Computed values

According to GGA-PBEsol, In<sub>3</sub>GaAl<sub>2</sub>N<sub>6</sub> (indium gallium aluminum nitride) [P3m1, trigonal] (+1.5% uniaxial deformation along [1-100]) has a volume of 13.2 Å³ per atom.
At the MACE-MPA-0 (machine-learned potential) level, HgZnSeTe [R3m, rhombohedral] shows a volume of 30.2 Å³ per atom.
At the optB88-vdW level, rhombohedral Ba<sub>2</sub>BiTaO<sub>6</sub> (-1% uniaxial deformation along [0001]) shows a volume of 16.1 Å³ per atom.
According to rev-vdW-DF2, B<sub>2</sub>NSb [P-6m2, hexagonal] has a volume of 15.6 Å³ per atom.
According to GGA-PBE, In<sub>2</sub>GeHfO<sub>7</sub> [Cm, monoclinic] (-1.5% biaxial strain parallel to (001)) has a volume of 14.5 Å³ per atom.
At the PET-MAD-S 1.6 (machine-learned potential) level, K<sub>2</sub>AgVS<sub>4</sub> (potassium silver vanadium sulfide) [Fddd, orthorhombic] shows a volume of 26.1 Å³ per atom. Measurements on K2AgVS4 (Fddd) find a volume of 26.18 Å³/atom (diffraction).
According to GGA-PBE, ordered Mg<sub>0.75</sub>Cd<sub>0.25</sub>F<sub>2</sub> [Pm-3m, cubic] has a volume of 11.3 Å³ per atom.
According to GFN1-xTB (tight binding), ordered Sn<sub>0.75</sub>Si<sub>0.25</sub> [P-4m2, tetragonal] has a volume of 30.6 Å³ per atom.
According to GGA-PBEsol, Ba<sub>2</sub>CaWO<sub>6</sub> (barium calcium tungsten oxide) [I4/m, tetragonal] (-4.5% biaxial strain parallel to (110)) has a volume of 13.8 Å³ per atom. Experimentally, unstrained Ba2CaWO6 (I4/m) has a volume of 14.76 Å³/atom (diffraction).
According to PET-OMat-S (machine-learned potential), rock-salt TaC [Fm-3m, cubic] (-1% uniaxial deformation along [111]) has a volume of 11.2 Å³ per atom. In experiments on unstrained TaC (Fm-3m), the volume is 11.04 Å³/atom (diffraction).
At the GGA-PBEsol level, In2AlNAs2 [P3m1] shows a volume of 22.1 Å³ per atom.
At the PET-OMat-S (machine-learned potential) level, the Co-Ru-Al compound CoRuAl<sub>2</sub> [P4/mmm, tetragonal] shows a volume of 12.7 Å³ per atom.